First-principles data

compound  space group  system  method  remark  result  measured
skippenite (Bi2Se2Te)  R-3m  +1.5% biaxial strain in the (11-20) plane  HSE06+D3  -  calculated VBM–CBM gap 1.37 eV  unstrained Bi2Se2Te (alloy, R-3m): band gap 0.25 eV (ARPES at 10-80 K)
VZr2SSe5  Cm  -  PBEsol+DMFT  -  maximum PM-phase persistent d-shell moment 1.113 Bohr magnetons; maximum instantaneous local moment of a d shell 2.013 Bohr magnetons; mass enhancement m*/m 1.802  -
Nb2Ta2S5Se3  P3m1  at 3 GPa  TASK  -  density of states within about 0.4 eV of the Fermi energy 0.457 states/eV per atom  -
BaIr2B2  I4/mmm  -  HSEsol  -  density of states within about 0.2 eV of the Fermi energy 0.164 states/eV per atom  -
AuAlS2  P42/m  -  DFT (PBEsol)  doubtful: it relaxed to a cell whose proportions differ from the given one's by over 8%  electron effective mass m* 0.50 mₑ  -
Au3Ag4  Immm  +2.25% uniaxial strain along [100], other dimensions held  r2SCAN meta-GGA  -  density of states within about 0.2 eV of the Fermi energy 0.249 states/eV per atom; strain-induced change in total energy 3.980 meV/atom; σ (uniaxial, tension positive) 3.228 GPa  -
C5N4  R3c  +6.75% shear strain between [1-100] and [11-20]  DD-RSH-CAM  -  calculated VBM–CBM gap 10.14 eV  -
Mn4GaSn  Cmmm  -  DFT (PBEsol)  -  enthalpy of formation 0.04 eV atom⁻¹  -
rock salt TlCl  -  (110) biaxial strain, ε = +2%  AM05  -  strain-induced change in total energy 2.386 meV/atom; half-trace of the in-plane stress tensor (compression negative) 0.549 GPa  -
LaYCo  Immm  -  DFT (PBEsol)  -  a 3.605 Å; unit-cell parameter b 6.950 Å; c-axis length 11.78 Å; volumetric mass density 6.453 g/cm3; average distance from each atom to its closest neighbor 2.656 Å  -
In2AlPAs2  P3m1  at 3 GPa  mTASK  -  electron effective mass m* 0.12 mₑ  -
UHg2  P6/mmm  (0001) biaxial strain, ε = +1.2%  MACE-MPA-0 (machine-learned potential)  -  lowest optical phonon frequency at Γ (imaginary shown as negative) 46.79 cm-1  -
H3PSe4  Cm  -  GLLB-SC  doubtful  electron effective mass m* 1.35 mₑ  -
Mg2InBi5  I4/mmm  -  r2SCAN meta-GGA  doubtful: it relaxed to a cell whose proportions differ from the given one's by over 8%  V/N 28.7 Å^3/atom  -
MgZr2Pt4Zn  R-3m  R-3m order with 100% unlike pairs  r2SCAN meta-GGA  -  density of states within about 0.4 eV of the Fermi energy 0.497 states/eV per atom  -
SrCu  P63/mmc  -  MS-B86bl  -  density of states within about 0.2 eV of the Fermi energy 0.580 states/eV per atom  -